First-principles data

* CaPtO3 (space group P6322): M06-HF calculated smallest direct gap 10.95 eV
* ordered CdTe₀.₇₅Se₀.₂₅ (space group P4̄3m, cubic), under biaxial strain of +1.6% in the (001) plane: DFT (PBEsol) calculated smallest direct gap 0.425 eV
* Sr2Pd2TeSeO12 (space group C2): HSE03 calculated smallest direct gap 3.238 eV, hole mass (harmonic mean over directions) 2.827 m_e
* bismite (bismuth oxide): GW (G₀W₀@HSE06) calculated smallest direct gap 3.836 eV; vs observed: Bi2O3 (β, tetragonal, P-421c): band gap 2.58 eV
* krypton (space group P6₃/mmc, hexagonal): r2SCAN+D3(BJ) calculated smallest direct gap 8.045 eV; vs observed: Kr (Fm-3m): band gap 11.59 eV
* Cs2NaInCl6 (space group Fm-3m): r2SCANh calculated smallest direct gap 4.535 eV; vs observed: optical gap 4.9 eV (powder, UV-vis absorption)
* Li2RaGeSe4 (space group I-42m), -2.4% uniaxial strain along [100], other dimensions held: hybrid DFT (HSE06) calculated smallest direct gap 2.427 eV, hole mass (harmonic mean over directions) 0.809 m_e, energy relative to the unstrained cell 3.106 meV/atom, uniaxial stress, positive in tension -1.543 GPa
* ordered HgBe₂S₁.₅Se₁.₅ (space group P3m1, trigonal): DFT (LDA) calculated smallest direct gap 0.944 eV